formula  space group  system  functional  remark  work function [eV]  observed
In3AsP2  P4mm  (110) slab, slab thickness = 8.5 Å  DFT (PBEsol)  -  4.36  -
V2N  I41/amd  (110) slab, slab thickness = 5.6 Å  vdW-DF2  -  3.46  -
ordered Ta0.5Nb0.5C  P-3m1  (10-10) slab, slab thickness = 10.8 Å  r²SCAN+SOC  -  4.59  -
BiIn2SbTe6  -  neutral vacant indium site (site 2 of 2) in a sheet, 20 atoms/cell  DFT (PBE)  doubtful  4.53  -
fluorite-type LuH2  Fm-3m  (110) slab, slab thickness = 8.8 Å  r2SCAN meta-GGA  -  1.73  -
Mo4S3Te5  -  As substituting for Te (site 2 of 5) in a sheet, 10% As  DFT (PBEsol)  doubtful  5.01  -
HfSeTe  P3m1  nanosheet, 5 ML  DFT-LDA  -  5.13  -
FeSe  P63/mmc  (10-10) slab, slab thickness = 6.4 Å  DFT (PBEsol)  -  4.89  FeSe (P4/nmm): work function 5.05 eV (on the (001) face, by laser photoemission, on a cleaved crystal)
HfTiGeSi3  C2  (100) surface, 8.6 Å film  DFT (PBE)  -  4.13  -
NiSBr  Pmmn  nanosheet, 1L  rev-vdW-DF2  -  5.62  -
SnAl2  P6222  (11-20) slab, slab thickness = 11.2 Å  r²SCAN+SOC  -  4.24  -
HFeSe2  Pnma  (100) slab, slab thickness = 11.9 Å  DFT (PBE)  doubtful  4.80  -